{"compound": "GeTe2", "space_group": "I4/mcm", "method": "MACE-MPA-0 (machine-learned potential)", "mean atomic volume [Å3/atom]": 27.8}
{"compound": "Ag2Cu3NiSn2", "space_group": "Pm", "method": "PET-OMat-S (machine-learned potential)", "mean atomic volume [Å3/atom]": 15.8}
{"compound": "Sn6NO", "space_group": "R-3", "method": "r²SCAN", "mean atomic volume [Å3/atom]": 21.6}
{"compound": "NbCr3Al2C2", "space_group": "P3m1", "system": "ε_biax = -2% in the (0001) plane", "method": "HISS", "mean atomic volume [Å3/atom]": 11.2}
{"compound": "Sn4H8N2S2", "space_group": "C2/c", "method": "rev-vdW-DF2", "mean atomic volume [Å3/atom]": 17.1}
{"compound": "NaBaAgHfS4", "space_group": "I-4", "method": "HSE06", "mean atomic volume [Å3/atom]": 26.0}
{"compound": "Cs2In2Bi2S", "space_group": "I4/mmm", "method": "PET-MAD-S 1.6 (machine-learned potential)", "mean atomic volume [Å3/atom]": 39.2}
{"compound": "SrMn2Al9", "space_group": "P6/mmm", "method": "PBE", "mean atomic volume [Å3/atom]": 18.4}
{"compound": "CsMnSb", "space_group": "P4/nmm", "method": "SevenNet-l3i5 (machine-learned potential)", "mean atomic volume [Å3/atom]": 37.8}
{"compound": "Ba2CuPd3Zn4", "space_group": "C222", "method": "HSE06", "mean atomic volume [Å3/atom]": 21.6}
{"compound": "Pb3ZnSe2Te2", "space_group": "R-3m", "method": "SevenNet-0 (machine-learned potential)", "mean atomic volume [Å3/atom]": 29.3}
{"compound": "fcc W", "method": "PET-MAD-S 1.6 (machine-learned potential)", "mean atomic volume [Å3/atom]": 16.1, "measured": "W (Im-3m): volume 15.85 Å³/atom (298 K, diffraction)"}
{"compound": "Hg2Cd6S7Se", "space_group": "P3m1", "system": "ε_biax = +1% in the (11-20) plane", "method": "PBEsol", "mean atomic volume [Å3/atom]": 25.6}
{"compound": "BaSrAu3", "space_group": "Amm2", "system": "at 4 GPa", "method": "SOGGA", "mean atomic volume [Å3/atom]": 25.4}
{"compound": "FeCo2Ni2Pt", "space_group": "Cm", "method": "EAM (force field)", "mean atomic volume [Å3/atom]": 11.4}
{"compound": "Mn8Ge", "space_group": "I4/mmm", "system": "ε_biax = -0.8% in the (001) plane", "method": "HSE06", "mean atomic volume [Å3/atom]": 10.6}
{"compound": "PdNi2Si2", "space_group": "I4/mmm", "method": "PBEsol", "mean atomic volume [Å3/atom]": 12.8}
{"compound": "MgBeCd2Te4", "space_group": "P3m1", "method": "AM05", "mean atomic volume [Å3/atom]": 31.4}
{"compound": "Ru4IrCu3Al8", "space_group": "Amm2", "method": "optPBE-vdW", "mean atomic volume [Å3/atom]": 13.6}
{"compound": "CoNiC2", "space_group": "Pm", "method": "PBEsol", "mean atomic volume [Å3/atom]": 7.7}
{"compound": "TiV2AlC2", "space_group": "P63/mmc", "method": "MS1", "mean atomic volume [Å3/atom]": 11.4}
{"compound": "Ni3CuAl2", "space_group": "P3m1", "method": "EAM (force field)", "remark": "doubtful: it relaxed to a cell whose proportions differ from the given one's by over 8%", "mean atomic volume [Å3/atom]": 12.8}
{"compound": "Nb2C", "space_group": "P-3m1", "system": "ε_biax = +2% in the (11-20) plane", "method": "vdW-DF2", "mean atomic volume [Å3/atom]": 15.3}
{"compound": "Ti3Re8Al", "space_group": "P3m1", "method": "PBEsol", "mean atomic volume [Å3/atom]": 15.8}
{"compound": "CaYPd2As2", "space_group": "P-3m1", "method": "PET-OMat-S (machine-learned potential)", "mean atomic volume [Å3/atom]": 21.3}
{"compound": "OsTl2", "space_group": "Fddd", "method": "PET-OMAD-S (machine-learned potential)", "remark": "doubtful", "mean atomic volume [Å3/atom]": 23.5}
{"compound": "Ni5Cu7", "space_group": "Cmmm", "method": "EAM (force field)", "mean atomic volume [Å3/atom]": 11.4}
{"compound": "C4H2N2O4", "space_group": "P21/c", "system": "at 4.5 GPa", "method": "r2SCAN+D3(BJ)", "mean atomic volume [Å3/atom]": 8.5, "measured": "C4H2N2O4 (P21/c) at ambient pressure: volume 10.12 Å³/atom (293 K, diffraction)"}
{"compound": "Ir6LiAl5", "space_group": "Cmmm", "system": "+1% [001] uniaxial strain", "method": "PET-OMat-S (machine-learned potential)", "mean atomic volume [Å3/atom]": 13.5}
{"compound": "Au2InSb", "space_group": "Pm", "method": "PET-OMat-S (machine-learned potential)", "remark": "doubtful: it relaxed to a cell whose proportions differ from the given one's by over 8%", "mean atomic volume [Å3/atom]": 22.8}
{"compound": "ordered Sn1.25Ge0.75Pb", "space_group": "P3m1", "method": "MACE-MPA-0 (machine-learned potential)", "mean atomic volume [Å3/atom]": 34.3}
{"compound": "ZrSiO4", "space_group": "I41/amd", "system": "+2% biaxial strain in the (110) plane", "method": "r²SCAN", "mean atomic volume [Å3/atom]": 11.1, "measured": "unstrained ZrSiO4 (I41/amd): volume 10.90 Å³/atom (diffraction)"}